Simulation summary

[r2SCAN+D3(BJ)] Hf2SnS4Se2 (P-3m1): mean atomic volume = 23.7 Å3/atom
[DFT-r2SCAN] KNbS₂ (No. 187): mean atomic volume = 20.1 Å3/atom [experimental value: KNbS2 (P63/mmc): volume = 19.65 Å³/atom (diffraction)]
[DFT-PBEsol] RbLiBr₂ (No. 71), +0.75% uniaxial strain along [100]: mean atomic volume = 30.7 Å3/atom [experimental value: unstrained RbLiBr2 (Cmcm): volume = 31.56 Å³/atom (diffraction)]
[MACE-MPA-0 (machine-learned potential)] K₄AuCl₃ (No. 221): mean atomic volume = 34.4 Å3/atom
[DFT-r2SCAN] BaZnAlSi₂ (No. 119): mean atomic volume = 20.9 Å3/atom
[r2SCAN+SOC] ZrV₄W (No. 216): mean atomic volume = 15.2 Å3/atom
[DFT (LDA)] Ca₂SnGeTe₄ (No. 10): mean atomic volume = 29.6 Å3/atom
[SevenNet-l3i5 (machine-learned potential)] Li₂CaOSe (No. 123): mean atomic volume = 15.8 Å3/atom
[PBEsol+D3(BJ)] Li2InGaSe4 (I-4): mean atomic volume = 23.6 Å3/atom
[DFT-r2SCAN] SrLa₂Se₂F₄ (No. 139): mean atomic volume = 19.2 Å3/atom
[DFT-HSE06] CrB-type calcium monosilicide (No. 63), -2% uniaxial strain along [100]: mean atomic volume = 23.5 Å3/atom [experimental value: unstrained CaSi (Cmcm): volume = 24.22 Å³/atom (diffraction)]
[PET-OMAD-S (machine-learned potential)] Mg₃HfZr₅ (No. 8): mean atomic volume = 22.4 Å3/atom